DFT results

Within HSE06 hybrid DFT, Na₂PbRh₂O₆ in C2/m is found to have a computed band gap of 2.27 eV. C₂₈H₂₄Co₂N₆O₁₂ in P-1 was studied in HSE06 hybrid DFT, where its computed band gap equals 3.61 eV. Within HSE06 hybrid DFT, K₃BiHg₂O₆ in C2/m is found to have a computed band gap of 2.36 eV. Within r²SCAN+U, CsBe₂UF₈ in R32 is found to have a computed band gap of 2.55 eV. Within r2SCAN meta-GGA, Ti₂FePt₉ in P4/mmm is found to have a computed band gap of 0.00 eV. Within HSE06 hybrid DFT, Pt2SbTe3 in P-3m1 is found to have a computed band gap of 0.00 eV. Within HSE06 hybrid DFT, BaSm2PtO5 in P4/mbm (remark: 4f levels left out) is found to have a computed band gap of 3.89 eV. Within GW (G0W0 from r²SCAN), NiSiF₆ (nickel fluosilicate) in R-3 is found to have a computed band gap of 8.88 eV. Within HSE06 hybrid DFT, PuIBrF in R3m is found to have a computed band gap of 2.65 eV. Within HSE06 hybrid DFT, Cu3Ti2Ta2O12 in C2/m is found to have a computed band gap of 3.25 eV. Within r²SCAN+rVV10, K₂TlCeSe₄ in P2/m is found to have a computed band gap of 0.00 eV. alpha-Bi(SeO₃)Cl was studied in HSE06 hybrid DFT, where its computed band gap equals 4.70 eV. Within r2SCAN meta-GGA, Ra₂MgPuO₆ in Fm-3m is found to have a computed band gap of 0.79 eV. NaFeTiTe₃ in P-1 was studied in r2SCAN meta-GGA, where its computed band gap equals 0.28 eV. Zn₂Sn₂AsP₃ in C2 was studied in HSE06 hybrid DFT, where its computed band gap equals 1.40 eV. Rb₅SmO₄ in Pmmn was studied in HSE06 hybrid DFT (remark: 4f levels left out), where its computed band gap equals 3.02 eV. LaHP2O7·3H2O in Aea2 was studied in HSE06 hybrid DFT, where its computed band gap equals 7.15 eV. RbIrPoO₆ in P312 was studied in HSE06 hybrid DFT, where its computed band gap equals 0.83 eV. Within HSE06 hybrid DFT, Ca₂FeSbO₆ in P2₁/m is found to have a computed band gap of 3.67 eV. Within GW (G0W0 from r²SCAN), 4H-tin(IV) sulfide is found to have a computed band gap of 2.39 eV. Experimentally, it has a band gap of 2.22 eV (4-layer polytype, optical absorption). Within HSE06 hybrid DFT, K₂AmP₄O₁₂ in I-4 is found to have a computed band gap of 2.03 eV. Within r2SCAN meta-GGA, Sr3Ca5 in P4mm is found to have a computed band gap of 0.00 eV. Within HSE06 hybrid DFT, Rb₂GdYTe₄ in P-3m1 is found to have a computed band gap of 2.01 eV. Hg3S2I2 in Imma was studied in r²SCAN+rVV10, where its computed band gap equals 1.85 eV. When it is measured, the band gap is 2.25 eV (powder, 298 K, UV-vis diffuse reflectance).